rev-vdW-DF2 predicts that Zr$_{3}$SSe$_{5}$ (space group P3m1) has a ΔH$_{f}$ of -1.42 eV/atom. r2SCAN+D3(BJ) predicts that SnPtS$_{4}$ (tin platinum sulfide) (space group P2/m) has a volume per atom of 20.8 Å³ per atom. r²SCAN gives ordered Hg$_{0.5}$Zn$_{0.5}$Al$_{3}$ (space group P4/mmm) a volume per atom of 16.7 Å³ per atom. PBE gives ordered In$_{0.5}$Al$_{0.5}$Sb (space group P$\bar{4}$m2) (uniaxial strain ε = +0.5% along [100]) a calculated bandgap of 0.30 eV. PBE predicts that NaAgNb$_{2}$O$_{6}$ (sodium silver niobium oxide) (space group R3) (remark: doubtful) has an average electron effective mass of 0.93 m₀. PBE gives a nanosheet of AlBAs$_{2}$ an electron affinity of 3.82 eV. When HfSi (Pnma) is measured, the volume is 16.97 Å³/atom (diffraction). PBEsol gives FeB-type HfSi a volume per atom of 16.8 Å³ per atom. PBE predicts that Pb$_{2}$CuCdO$_{4}$ (lead copper cadmium oxide) (space group P4/mmm) has a length of lattice vector a of 3.858 Å, a lattice parameter c of 9.244 Å, a density ρ of 7.896 g cm⁻³ and a mean distance to the closest neighbouring atom of 2.124 Å. PET-OMAD-S (machine-learned potential) predicts that a sheet of WSSe has a mean 2D Young's modulus of 128.6 N/m. GW (G0W0 from PBE) predicts that GeSi3O8 (space group C2/m) has a calculated E$_{g}$ (direct) of 6.156 eV. LDA gives PdTa$_{2}$S$_{2}$Se$_{4}$ (space group C2/m) (remark: doubtful: it includes the strain energy of another functional's geometry) a ΔH$_{f}$ of -0.79 eV/atom. PBEsol gives BaSnS$_{2}$ (barium tin sulfide) (space group P2$_{1}$/c) (uniaxial strain ε = +1% along [010]) an average electron effective mass of 0.69 m₀. PBEsol gives LaHfNO$_{2}$ (space group Pmma) (remark: doubtful) a directional harmonic mean hole mass ⟨1/m$_{h}$*⟩⁻¹ of 0.595 m₀. GLLB-SC predicts that Ga$_{2}$B$_{3}$N$_{3}$As$_{2}$ (space group Cm) has a calculated bandgap of 1.00 eV. GFN1-xTB (tight binding) predicts that Ti$_{3}$GeO$_{8}$ (space group Cm) (remark: doubtful: it relaxed to a cell whose proportions differ from the given one's by over 8%) has an average electron effective mass of 1.61 m₀. PBE predicts that ordered Mg$_{0.25}$Zn$_{0.75}$O (space group P3m1) (-1.2% isotropic strain within the (0001) plane) has a length of lattice vector a of 3.253 Å, a lattice parameter c of 10.64 Å, a density ρ of 4.844 g cm⁻³, a mean distance to the closest neighbouring atom of 1.989 Å, a minimum distance from Mg to its nearest neighbors of 1.973 Å and a longest Mg bond length in the first coordination shell of 1.993 Å. PBE+D3 predicts that LiSbO2 (space group P3m1) has a volume per atom of 15.2 Å³ per atom. MACE-MPA-0 (machine-learned potential) predicts that CsICl$_{2}$ (space group R$\bar{3}$m) (shear strain of +1.5% between the [0001] and [1$\bar{1}$00] directions) has a lowest Γ-point phonon frequency excluding acoustic modes (imaginary reported as negative) of 31.13 cm^-1. MACE-MPA-0 (machine-learned potential) gives HfZrTaN$_{3}$ (hafnium zirconium tantalum nitride) (space group P$\bar{3}$m1) an incompressibility of 294 GPa. PBEsol predicts that HfNbN$_{2}$ (hafnium niobium nitride) (space group Imma) has a ΔH$_{f}$ of -1.59 eV/atom. optB88-vdW gives IrO2 (space group P42/mnm) a C$_{33}$ of 620.0 GPa, a C$_{44}$ of 100.2 GPa and a polycrystalline Poisson's ratio ν (Hill average) of 0.361. PBEsol gives intermetallic HfCd$_{2}$ (space group P6$_{3}$/mmc) (-1% isotropic strain within the (0001) plane) a volume per atom of 19.9 Å³ per atom. PBE predicts that a sheet of BiInSb4Te9 (-0.8% biaxial strain in its plane) has an average electron effective mass of 0.54 m₀. PBE gives LiFeNbO4 (space group Imma) (+1.5% shear strain between [100] and [010]) a magnetization M of 0.57 μB per atom. PBE gives Pb2Ge5Si5 (space group P3m1) (-1.6% biaxial strain in the (0001) plane) a N(E) within ~0.4 eV of E$_{F}$ of 0.128 states/eV per atom. r²SCAN gives TaTi$_{3}$Si$_{2}$Ge$_{2}$ (space group Pmmm) a volume per atom of 15.6 Å³ per atom. As measured, ZnGeN2 (Pna21) has a volume of 11.40 Å³/atom (diffraction). LDA gives ZnGeN$_{2}$ (space group P3m1) a volume per atom of 11.2 Å³ per atom. GLLB-SC predicts that HfZr3O8 (space group Pmm2) (+0.8% biaxial strain in the (100) plane) has a calculated E$_{g}$ (direct) of 7.360 eV. LDA gives WSiO$_{4}$ (space group P$\bar{4}$2$_{1}$m) a volume per atom of 9.1 Å³ per atom. PBEsol predicts that MnZnTe2 (space group P-3m1) has a volume per atom of 22.6 Å³ per atom. PBEsol gives NiAuZn$_{2}$Ge$_{2}$ (nickel gold zinc germanide) (space group R3m) a ΔH$_{f}$ of -0.14 eV/atom. PBE gives intermetallic Fe$_{3}$CoNi$_{2}$ (space group C2/m) (+1% isotropic strain within the (001) plane) a longest Ni bond length in the first coordination shell of 2.554 Å and a (001) out-of-plane strain of -1.159 %.